With SOGGA, we obtain for Rb2PtSe2 (Immm) a volume of 28.3 Å³ per atom.
With PET-OMat-S (machine-learned potential), we obtain for Ag<sub>2</sub>RuW (I-4m2, no. 119) a volume of 15.8 Å³ per atom.
Calculations on TaZrB<sub>4</sub> (P6/mmm, no. 191) (periodic 1/1 multilayer) with r2SCAN+rVV10 yield a volume of 9.6 Å³ per atom.
Calculations on SnAgBaNaS<sub>4</sub> (I-4, no. 82) with rev-vdW-DF2 yield a volume of 25.9 Å³ per atom.
With SCAN, we obtain for VFe3 (Pm-3m) (remark: doubtful) a volume of 11.8 Å³ per atom.
Calculations on MgCN2 (R-3m) with SevenNet-0 (machine-learned potential) yield a volume of 11.2 Å³ per atom.
Calculations on ordered Hg<sub>0.5</sub>Zn<sub>0.5</sub>Se<sub>0.75</sub>Te<sub>0.25</sub> (C2, no. 5) with r2SCAN meta-GGA yield a volume of 27.3 Å³ per atom.
With AM05, we obtain for B<sub>4</sub>NP<sub>2</sub>As (R3m, no. 160) a volume of 10.7 Å³ per atom.
With r2SCAN meta-GGA, we obtain for aluminum monophosphide (P4<sub>2</sub>/mnm, no. 136) ((100) biaxial strain, ε = +3%) a volume of 22.1 Å³ per atom.
Calculations on AlGa<sub>2</sub>Ir<sub>3</sub> (P4/mmm, no. 123) ((001) biaxial strain, ε = +0.75%) with r2SCAN meta-GGA yield a volume of 13.8 Å³ per atom.
With r2SCAN+rVV10, we obtain for r-BN (R3m) (+1% biaxial strain in the (0001) plane) a volume of 8.9 Å³ per atom. Measurements on unstrained BN (F-43m) find a volume of 5.91 Å³/atom (diffraction).
With SOGGA11-X, we obtain for tetragonal lanthanum orthovanadate a volume of 15.3 Å³ per atom. In the lab, LaVO4 (P21/c) shows a volume of 13.91 Å³/atom (diffraction).
Calculations on Al<sub>3</sub>BN<sub>3</sub>P (P3m1, no. 156) with HISS yield a volume of 10.7 Å³ per atom.
Calculations on Li3TaO4 (C2/m) with r2SCAN meta-GGA yield a volume of 9.3 Å³ per atom. Measurements on Li3TaO4 (C2/c) find a volume of 9.43 Å³/atom (293 K, diffraction).
Calculations on Ba2CuAgN (P4/mmm) with SevenNet-0 (machine-learned potential) yield a volume of 26.1 Å³ per atom.
With r2SCAN meta-GGA, we obtain for Rb2HgSe (Fm-3m) a volume of 35.3 Å³ per atom.